ThBi2 in P4/nmm, No. 129, at a pressure of 2 GPa by PBEsol → lowest optical phonon at the zone centre (negative if imaginary) 41.65 cm⁻¹
ordered GeS0.5Se0.5 in P21/c, No. 14 by HSE06@PBE → calculated band gap 1.40 eV [experiment: GeS0.5Se0.5 (alloy, Pnma): band gap = 1.38 eV (polarised absorption and photoreflectance)]
CoCuIn3 in P3m1 by PBE → volume 18.8 Å³/atom
Ru2MoSi6 in Immm, No. 71 by PBEsol → density of states within about 0.2 eV of the Fermi level 0.263 states/eV per atom
TiSiO4 in Cmmm, No. 65 by rigid-ion Morse (force field) → bulk modulus 268 GPa
Ba2N in R-3m, No. 166 by r2SCAN+D3(BJ) → volume 34.7 Å³/atom [experiment: volume = 35.03 Å³/atom (293 K, diffraction)]
Zr2PtZn in P4mm by PBE → formation energy -0.57 eV/atom
Cs2Zn3N2Te in P6/mmm, No. 191 by LDA → density 4.619 g/cm³, mean distance to the nearest neighbour 2.399 Å, lattice constant a 6.250 Å, lattice constant c 6.564 Å, mean distance from the Te site to its 6 nearest neighbours 3.608 Å
TiMo in Cmmm, No. 65, +0.5% uniaxial strain parallel to [010] by LDA → lowest optical phonon at the zone centre (negative if imaginary) 182.4 cm⁻¹
Zr5Sn3 in P63/mcm, No. 193 by MS2 → density of states within about 0.4 eV of the Fermi level 0.580 states/eV per atom
hexagonal BN, (0001) plane strained biaxially by -0.5% by LDA → calculated smallest direct gap 3.521 eV [experiment: BN (hexagonal (h-BN), P63/mmc): smallest direct gap = 6.45 eV (film, doped, 300 K, photocurrent excitation spectroscopy)]
SiO2 in C2/c, No. 15, (010) plane strained biaxially by -1.6% by AM05 → electron effective mass 0.56 m_e [experiment: SiO2 (amorphous): electron mass = 0.5 m_e (film, tunnelling effective mass, thermally grown thin oxide, Fowler-Nordheim tunnelling)]
ZnTe, -3% uniaxial strain parallel to [110] by Stillinger-Weber (force field) → energy relative to the unstrained cell 4.530 meV/atom, uniaxial stress, positive in tension -1.795 GPa
ErSi2 in P6/mmm, No. 191, +2% uniaxial strain parallel to [0001] by PBEsol → mean transverse strain -0.223 %
Al2TaNbO8 in Cm, +1.2% biaxial strain in the (010) plane by HSE06@PBE → calculated band gap 5.70 eV
AgNbCl6, 2D form, same cell size and shape as NaNbCl6 by PBEsol → electron effective mass 1.84 m_e
Si2GeO6 in C222 by PBEsol (remark: doubtful) → hole mass (harmonic mean over directions) 2.988 m_e
MoReS4, 2D form, both in-plane lattice constants changed by +1.6% by WC → work function 4.46 eV
PbZnSSe in P3m1, at 2 GPa by PBE → volume 27.7 Å³/atom
6H-SiC in P63mc, started as P63mc (form 2) by PBEsol → density 3.216 g/cm³, mean distance to the nearest neighbour 1.886 Å, lattice constant a 3.081 Å, lattice constant c 15.12 Å, shortest distance from Si to another atom 1.885 Å [experiment: density = 3.22 g/cm³ (6H, ceramic, hot pressed, 92% 6H with minor other polytypes, minimal porosity), a = 3.08 Å (wurtzite, 6-layer polytype, listed c/a implies six-layer (6H) cell)]
MoWS3Se in P3m1, No. 156 by LDA → calculated band gap 0.68 eV
β-NiMn by PBEsol → formation energy 0.06 eV/atom
Hf2ZrTiO8 in P-42m, No. 111 by SevenNet-l3i5 (machine-learned potential) → formation energy -3.33 eV/atom
Zr2N2O in P21/m, No. 11, (001) plane strained biaxially by +3% by r2SCAN → lowest optical phonon at the zone centre (negative if imaginary) -43.76 cm⁻¹